hybrid DFT (HSE06) predicts that 2H-copper(I) aluminate (P6$_3$/mmc) ((10$\bar{1}$0) plane strained biaxially by -0.8%) has a unit-cell edge length c of 11.20 Å, a D$_{calc}$ of 5.168 g/cm³, an average nearest-neighbor distance of 1.859 Å, a shortest O nearest-neighbour distance of 1.847 Å, a longest O bond length in the first coordination shell of 1.910 Å and a strain perpendicular to the (10$\bar{1}$0) plane of 0.436 %. As measured, unstrained CuAlO2 (P63/mmc) has a = 2.863, c = 11.314 Å. As measured, unstrained CuAlO2 (rhombohedral, R-3m) has a density of 5.104 g/cm³ (X-ray).
DFT (PBEsol) predicts that Rb2Po (I4/mmm) has an atomic volume of 53.3 Å^3/atom.
SevenNet-l3i5+D3(BJ) (machine-learned potential) predicts that Al$_2$Ti$_4$O$_{11}$ (P$\bar{1}$) (remark: without LO-TO splitting) has a highest optical phonon frequency at Γ of 966 1/cm.
PET-OMat-S (machine-learned potential) predicts that AuInAg$_2$ (P4/mmm) has a bulk modulus K of 70 GPa.
SCAN+rVV10 predicts that RbMgSbI6 (P312) has an E$_f$ of -1.14 eV/atom.
rev-vdW-DF2 gives BaAl2Sn2 (I4/mmm) a lowest zone-center optical phonon frequency (negative if imaginary) of 47.85 1/cm.
B1WC predicts that SrGaPO (P3m1) has a calculated electronic band gap of 2.67 eV.
hybrid DFT (HSE06) predicts that CsMgAgS$_2$ (Cmme) (remark: without LO-TO splitting) has a highest optical phonon frequency at Γ of 381 1/cm.
DFT (PBEsol) gives CaAu$_2$ (Imma) a density of states within about 0.2 eV of the Fermi energy of 0.318 states/eV per atom, an unscreened plasma energy averaged over polarisation directions of 5.268 eV and an orientation-averaged ρλ product of 15.43 10⁻¹⁶ Ω m².
HISS predicts that CsYIn$_2$Br$_6$ (R3) (using the CsLaIn$_2$Br$_6$ cell parameters) (remark: without LO-TO splitting) has a highest optical phonon frequency at Γ of 180 1/cm.
TASK predicts that BeZn$_3$Te$_2$S$_2$ (C2) has a hole effective mass (harmonic mean over directions) of 0.418 m_0.
DFT-LDA gives HfGa$_2$ (Cmcm) a density of states within about 0.2 eV of the Fermi energy of 0.512 states/eV per atom.
DFT (r2SCAN) predicts that Sr2CuO4 (I4/mmm) (at 16 GPa) has a ΔV/V of -9.856 %.
DFT (PBEsol) predicts that MgLa$_2$Y (I$\bar{4}$m2) has an average Fermi velocity of 2.791 10⁵ m/s, an arithmetic mean of the Voigt and Reuss shear moduli of 18.66 GPa, a Young's modulus (Voigt–Reuss–Hill average) of 47.43 GPa, an elastic stiffness coefficient c$_{11}$ of 47.72 GPa, an elastic stiffness coefficient c$_{12}$ of 32.02 GPa and an elastic stiffness coefficient c$_{13}$ of 24.46 GPa.
DFT (PBEsol) predicts that CuAs (P$\bar{3}$m1) has an atomic volume of 17.3 Å^3/atom.
MACE-MPA-0 (machine-learned potential) gives Zr$_8$Si$_3$Ge (P422) a bulk modulus K of 120 GPa.
TM predicts that Mo$_4$C$_2$SiGe (P$\bar{6}$m2) has a density of states within about 0.2 eV of the Fermi energy of 0.565 states/eV per atom.
rVV10 gives vanadium(IV) telluride (VTe$_2$) (P$\bar{3}$m1) (using the SnTe$_2$ cell parameters) (remark: without LO-TO splitting) a highest optical phonon frequency at Γ of 100 1/cm.
DFT (PBEsol) gives Ge$_6$SiC (Pm) a density of states within about 0.4 eV of the Fermi energy of 0.156 states/eV per atom.
DFT (PBEsol) predicts that NiCo$_4$Pd (P2/m) (remark: without LO-TO splitting) has a highest optical phonon frequency at Γ of 308 1/cm.
DFT (PBEsol) predicts that Cu$_2$In$_2$STe$_3$ (C2) (remark: doubtful: the gap is so narrow that the bands may be crossed or inverted) has a calculated electronic band gap of 0.10 eV.
SG4 gives CdIn$_2$GeSb$_2$As$_2$ (Fmm2) an E$_f$ of 0.01 eV/atom.
DFT (r2SCAN) gives CsRbHfCl$_2$I$_4$ (Cm) a hole effective mass (harmonic mean over directions) of 1.400 m_0, a highest Gamma-point phonon wavenumber of the calculated cell of 292.0 1/cm and a mixing energy relative to Rb$_2$HfCl$_2$I$_4$ and Cs$_2$HfCl$_2$I$_4$ in the C2/m structure of 1.511 meV/atom.
DFT (PBEsol) gives ZrPt6Si4 (P-6m2) an elastic stiffness coefficient c$_{44}$ of 44.64 GPa, a Hill-averaged Poisson ratio of 0.397, a longitudinal wave speed c$_L$ in a polycrystal of 4.587 km s⁻¹, an isotropic aggregate V$_S$ of 1.900 km s⁻¹ and a Debye temperature from elastic constants of 259.1 K.